DFT-r2SCAN predicts that Ir2Co2SiGe (P4mm) (1/1 SL) has a volume of 12.9 Å³/atom.

rSCAN predicts that Li2Au2SeS (C2/m) (2 + 2 superlattice) (remark: doubtful: it includes the strain energy of another functional's geometry) has a formation energy of -0.72 eV/atom.

DFT-r2SCAN gives W2Co5Ir5 (Pmma) (2/2 SL) (remark: doubtful: it includes the strain energy of another functional's geometry) a formation energy of 0.00 eV/atom.

DFT (LDA) predicts that Cs2BaSrSb2 (Pccm) (1/1 SL) (remark: doubtful: it includes the strain energy of another functional's geometry) has a formation energy of -0.90 eV/atom.

DFT-HSE06 gives CsRb3Pt2Bi2Sb2 (Cm) (2/2 SL) a formation energy of -0.52 eV/atom.

PBEsol+SOC predicts that Y2MoO2 (I4/mmm) has a largest spin moment on one atom of 2.829 μB and a largest orbital moment on one atom, in size of 0.019 μB.

DFT-PBEsol gives MoWB4 (R3m) (1/1 SL) a formation energy of -0.44 eV/atom.

MS-B86bl predicts that BaSiGe (P2/m) (1/1 SL) (remark: doubtful: it includes the strain energy of another functional's geometry) has a formation energy of -0.42 eV/atom.

DFT-PBEsol gives ZrMoMgC (P6_3mc) a density of states within about 0.4 eV of the Fermi level of 0.706 states/eV per atom and a highest zone-centre vibration of the computed cell of 645.4 cm⁻¹.

AM05 predicts that AgInSeS (Pc) (2 + 2 superlattice) has a calculated band gap of 0.00 eV.

DFT-PBEsol predicts that Sn2Ge2SPoTe2 (Cmm2) (2/2 SL) has a volume of 28.1 Å³/atom.

r2SCAN+SOC gives NbMo5 (C2/m) (remark: doubtful: it includes the strain energy of another functional's geometry) a formation energy of -0.06 eV/atom.

TPSS gives Ti2SnP (P63/mmc) (remark: doubtful: it includes the strain energy of another functional's geometry) a formation energy of -0.84 eV/atom.

PET-MAD-S 1.6 (machine-learned potential) gives SrCuAlN (P4/nmm) a volume of 17.2 Å³/atom.

PET-OMAD-S (machine-learned potential) predicts that Nb2Mo2C3 (R3m) (4/4 SL) has a formation energy of -0.32 eV/atom.

AM05 predicts that ZnSbP (R3m) has a calculated band gap of 0.00 eV.

DFT-PBEsol predicts that UCo2Ni2Sn (P-4m2) (2/2 SL) has a formation energy of -0.19 eV/atom.

DFT-r2SCAN gives SrFeO2 (Cmcm) a net magnetic moment of 1.00 μB/atom.

OFR2 gives HfMn2AsP (Pmmn) (2/2 SL) (remark: doubtful: it includes the strain energy of another functional's geometry) a formation energy of -0.52 eV/atom.

SCAN predicts that SrZnIn2Sn (I4mm) has a density of states within about 0.4 eV of the Fermi level of 0.265 states/eV per atom.

DFT (LDA) gives Mg2Pd3Au3 (Pmm2) (1/1 SL) a density of states within about 0.4 eV of the Fermi level of 0.353 states/eV per atom.

DFT-HSE06 predicts that body-centered cubic palladium has a density of states within about 0.4 eV of the Fermi level of 0.911 states/eV per atom.

PET-OMAD-S (machine-learned potential) predicts that CaLaTe2 (P4/mmm) has a bulk modulus of 49 GPa.

DFT-HSE06 gives HgSnSe (Cmme) a density of states within about 0.4 eV of the Fermi level of 0.121 states/eV per atom.

HISS predicts that BaLa2Co (R3m) has a calculated band gap of 0.00 eV.

PET-OMat-S (machine-learned potential) gives NbPtSi (Pnma) a volume of 15.4 Å³/atom. Measurements on NbPtSi (Pnma) find a volume of 15.00 Å³/atom (diffraction).

DFT (LDA) predicts that CuAl5 (P4/mmm) has a formation energy of -0.06 eV/atom.

DFT-PBEsol gives TaVMo2Mn2Ge2 (P-4m2) (2/2 SL) a volume of 13.8 Å³/atom.

DFT-PBEsol gives Ti2TaMoCu2 (P4mm) (1/1 SL) a density of states within about 0.4 eV of the Fermi level of 0.737 states/eV per atom.

MVS predicts that SnSeS (P3m1) (2/2 SL) has a calculated band gap of 1.67 eV. In the lab, SnSeS (alloy, P-3m1) shows a band gap of 1.59 eV (nanostructure, diffuse reflectance).

DFT-r2SCAN gives CoRhIn4 (Pmmm) (1/1 SL) a density of states within about 0.4 eV of the Fermi level of 0.555 states/eV per atom.

DFT-HSE06 gives Mg2ZnCdSSe3 (Cm) (1/1 SL) a density of 4.086 g/cm³, a mean distance to the nearest neighbour of 2.486 Å, a lattice constant a of 15.21 Å, a lattice constant b of 4.154 Å, a lattice constant c of 7.210 Å and a β of the conventional cell of 117.9 °.